First-principles data

Ba2MnZn2As2O2 [I4/mmm], ferromagnetic (001) planes stacked antiferromagnetically by PBEsol+SOC → net moment 0.00 μB per atom
Ba3Fe2SnO9 [P-3m1] by DFT (LDA) → net moment 0.52 μB per atom
CuNiO2 [C2/m], parallel spins by SOGGA → net moment 0.25 μB per atom
MnCo2InN [P4/mmm] by mBEEF → net moment 1.03 μB per atom
CrZn6Ga6 [C2/m] by DFT (LDA) → net moment 0.20 μB per atom
cubic iron(III) fluoride [Pm-3m], ↑↑↓↓ spin order by OFR2 → net moment 0.00 μB per atom
W3VS2Se4Te2 [P3m1] by r²SCAN+D3(BJ) → net moment 0.08 μB per atom
Co5NiGe4 [Pm] by BEEF-vdW → net moment 0.24 μB per atom
WFeIr2 [P4/mmm], at the lattice parameters of NbFeIr2 by DFT-PBEsol → net moment 0.00 μB per atom
MnGa2 [P4/mmm] by optPBE-vdW → net moment 0.47 μB per atom
Ni5Cu [P-6m2], +1.5% equibiaxial strain in (0001), other strain components zero by DFT (LDA) → net moment 0.45 μB per atom
Nd2Co2Al [Immm] by DFT-PBEsol (remark: doubtful) → net moment 1.21 μB per atom
CrPtPd6 [P4/mmm] by MS-B86bl → net moment 0.28 μB per atom
Ta2VMn3 [P63/mmc] by DFT (r2SCAN) (remark: doubtful) → net moment 0.69 μB per atom
SrCaNi4F12 [C2/m] by HLE16 → net moment 0.44 μB per atom
CoFeBi2O8 [Cmmm] by DFT (r2SCAN) → net moment 0.39 μB per atom
Cs2MgMnAg2S4 [C222] by DFT (r2SCAN) → net moment 0.50 μB per atom
TaFe3 [Fm-3m] by hybrid DFT (HSE06) → net moment 1.67 μB per atom
Na2LiFeH6 [P-3m1], parallel spins by MS-PBEl → net moment 0.10 μB per atom
MoCu3Co2 [P-6m2] by vdW-DF-C09 → net moment 0.55 μB per atom
Sr2RuAlSe6 [Fm-3m] by DFT (LDA) → net moment 0.05 μB per atom
MnReB8 [P2/m] by hybrid DFT (HSE06) → net moment 0.16 μB per atom
VSnPtTe6 [Cm] by DFT-PBEsol → net moment 0.15 μB per atom
V6ON5 [I4/mmm], at the lattice parameters of Nb6ON5 by SCAN → net moment 0.49 μB per atom
Ni5S [P-1], at the lattice parameters of Pd5S by DFT-PBEsol (remark: doubtful: the cells may differ in a second way, such as a distortion that only some of them made, so their differences needn't come from the stated change) → net moment 0.24 μB per atom
Ru2Co2Cu2AlGa [P4mm] by PBEsol+SOC → net moment 0.41 μB per atom
UCu2Si2 [P4/nmm] by OFR2 → net moment 0.46 μB per atom [experiment: UCu2Si2 (I4/mmm): saturation moment per atom 0.31 μB (single crystal, 4.2 K, magnetisation)]
VZn3 [P6_3/mmc], at the lattice parameters of VAu3 by DFT-PBEsol → net moment 0.00 μB per atom
VNi7 [Fm-3m], +3% equibiaxial strain in (001), other strain components zero by DFT-PBEsol → net moment 0.24 μB per atom
LiVC2O6 [R-3] by HSEsol → net moment 0.20 μB per atom
CuCrTe2 [Cm] by DFT-PBEsol (remark: not the ground state) → net moment 0.00 μB per atom
Co2PdSiO4 [Fmm2], -3% (001) biaxial strain by LDA+U → net moment 0.75 μB per atom